First-principles data

formula, space group, case, functional, remark, result, experimental value
CuLaN2Sr, "Pnma, #62", -, r2SCAN meta-GGA, -, net spin moment 0.00 μB/atom, -
Sr3Ca5Mn8O24, Pmc21, (010) surface, r2SCAN+U, -, ionization energy 6.37 eV, -
MgCr2C, P63/mmc, -, DFT (PBEsol), the magnetic order is undecided, net spin moment 0.15 μB/atom, -
N4Sc2Sn3, "P3m1, #156", -, r2SCAN+rVV10, -, theoretical density 6.17 g/cm3; energy relative to competing phases 68 meV atom⁻¹; crystal binding energy relative to isolated atoms 5.17 eV atom⁻¹; D(EF) 0.12 per eV per atom, -
As2Ca5F10MgMn2, "R-3m, #166", -, r2SCAN+U, -, theoretical density 3.60 g/cm3; energy relative to competing phases 80 meV atom⁻¹, -
Sc7Si3, "R-3, #148", -, r2SCAN meta-GGA, -, cell volume per atom 20.8 Å3/atom, -
SrSc2TiS6, C2/m, -, r2SCAN meta-GGA, -, net spin moment 0.00 μB/atom, -
GaNbV2, "P42/mmc, #131", -, r2SCAN meta-GGA, -, theoretical density 7.15 g/cm3; energy relative to competing phases 94 meV atom⁻¹; crystal binding energy relative to isolated atoms 4.85 eV atom⁻¹; D(EF) 0.64 per eV per atom, -
FeGe4Mn2MoSm2, "P-4m2, #115", -, r2SCAN meta-GGA, -, bulk modulus 101 GPa, -
As3Co2Ta, "P-6, #174", -, r2SCAN+rVV10, -, E_f -0.22 eV atom⁻¹, -
FeN3Sr3, "P21/c, #14", -, r2SCAN meta-GGA, -, theoretical density 4.73 g/cm3; crystal binding energy relative to isolated atoms 4.23 eV atom⁻¹, -
RuNbO5, P2/c, -, r2SCAN+rVV10, -, largest atom-resolved magnetic moment 1.05 μB; μ0M 0.00 T, -
magnesium ferrite, "Fd-3m, #227", -, r2SCAN+U, -, theoretical density 4.38 g/cm3; energy relative to competing phases 44 meV atom⁻¹, density 4.48 g/cm³ (293 K)
SrPrMn2O5F, P21, -, r2SCAN meta-GGA, -, altermagnetic (AM) stabilisation energy ΔE = min(E_non-AM) − min(EAM) -68.9 meV per magnetic atom, -
Sb5TiY4, "Pmma, #51", -, r2SCAN+rVV10, -, net spin moment 0.13 μB/atom, -
Al3Pt2V, "P-3m1, #164", -, r2SCAN meta-GGA, the magnetic order is undecided, net spin moment 0.02 μB/atom, -
BZO, "I4/mcm, #140", -, HSE06 hybrid DFT, -, calculated lowest direct bandgap 4.70 eV, "BaZrO3 (cubic perovskite, Pm-3m): smallest direct gap 4.89 eV (UV-visible transmittance)"
CoCrF7, "P1, #1", -, r2SCAN+U+rVV10, -, largest atom-resolved magnetic moment 3.12 μB; μ0M 0.00 T; magnetic energy difference ΔE = E_other − EFM (lowest-energy other order) -65 meV per magnetic atom, -
AgFO, "P-1, #2", -, HSE06 hybrid DFT, -, calculated lowest direct bandgap 2.03 eV, -
Heusler Co2FeGe, "Fm-3m, #225", (110) surface, r2SCAN meta-GGA, -, surface energy γ 1.99 J/m^2, -
bromine(V) fluoride, "Cmc21, #36", -, r2SCAN+rVV10, -, theoretical density 3.39 g/cm3; energy relative to competing phases 6 meV atom⁻¹; crystal binding energy relative to isolated atoms 2.02 eV atom⁻¹, density 3.09 g/cm³ (212 K)
Y6O8(O2), C2/m, -, r2SCAN meta-GGA, -, theoretical density 5.04 g/cm3; energy relative to competing phases 91 meV atom⁻¹; crystal binding energy relative to isolated atoms 6.86 eV atom⁻¹, -
beta-manganese gallium sulfide, -, -, HSE06 hybrid DFT, -, calculated lowest direct bandgap 3.24 eV, "MnGa2S4 (I-4): band gap 3.75 eV (single crystal, along c, spectroscopic ellipsometry)"
InO, I4/mmm, -, r2SCAN meta-GGA, -, shear elastic modulus 27.4 GPa; elastic modulus (E) 75.1 GPa, -